We ran r2SCAN+D3(BJ) on selenium monosulfide (SeS) (P1) (at 6 GPa) and found that its calculated band gap is 0.9 eV.
We ran r2SCAN0 on LaBi2O4I (P4/mmm) and found that its calculated band gap is 2.9 eV.
We ran CAM-B3LYP on MgPb3Se2Te2 (Cmmm) and found that its calculated band gap is 3.0 eV.
We ran mBJ on Ba2LaRuO6 (R-3) (+2% uniaxial strain along [0001]) and found that its calculated band gap is 1.6 eV.
We ran LDA on CrCu2ZnN (P4/mmm) (-1.5% biaxial strain in the (001) plane) and found that its calculated band gap is 0.0 eV.
When Lu2AlSi2 (Immm) is calculated with HSE06, the calculated band gap is 0.0 eV.
When C4H9NO2Te (P-1) is calculated with GW (G0W0@PBEsol), the calculated band gap is 4.7 eV.
We ran HSE06 on Ti6AlGa2N3 (C2/m) (C2/m order with 67% unlike pairs) and found that its calculated band gap is 0.0 eV.
We ran rSCAN on Cu6SiGe (Pmm2) (-3% uniaxial strain along [100]) and found that its calculated band gap is 0.0 eV.
We ran PBEsol on Ga2GeO5 (Pnnm) (at 20 GPa) and found that its calculated band gap is 3.1 eV.
We ran DD-RSH-CAM on C10H14O4Pt (P-1) (-0.8% biaxial strain in the (001) plane) and found that its calculated band gap is 5.5 eV.
We ran r²SCAN on Hf5ZrSn2Ge (Amm2) (+2.4% uniaxial strain along [010]) and found that its calculated band gap is 0.0 eV.
When RuOCl2 (Immm) (at 6 GPa) is calculated with HSE06+D3(BJ), the calculated band gap is 0.0 eV.
When BiSbS4 (P-1) is calculated with B1WC, the calculated band gap is 1.6 eV.
When Zr7AlN2 (Fm-3m) is calculated with HSE06, the calculated band gap is 0.0 eV.
When Zn2Cd3S3Se2 (Imm2) is calculated with HSE12, the calculated band gap is 2.3 eV.
When calcium titanium trioxide (CaTiO3) (I4/m) (on the lattice of PbTiO3) is calculated with HSE06, the calculated band gap is 4.3 eV. In the lab, unstrained CaTiO3 (Pnma) shows a band gap of 3.62 eV.
When Na2Mg2AsP (P-4m2) is calculated with HSE06, the calculated band gap is 2.0 eV.
When In3Ga2AlP6 (Pm) is calculated with PBEsol, the calculated band gap is 1.1 eV.
We ran HSE06 on LuPd2Sb (Fm-3m) and found that its calculated band gap is 0.0 eV.
When Pt3Cu2Al (Cmmm) is calculated with HSE06, the calculated band gap is 0.0 eV.
When Cd2Pb3S3Se2 (Imm2) is calculated with LDA, the calculated band gap is 1.0 eV.
We ran LDA on Ga13P2 (R-3m) and found that its calculated band gap is 0.0 eV.
We ran r²SCAN on hcp Ni (P63/mmc) (-2% biaxial strain in the (10-10) plane) and found that its calculated band gap is 0.0 eV. As measured, unstrained Ni (Fm-3m) has a band gap of 0 eV (a metal, no gap).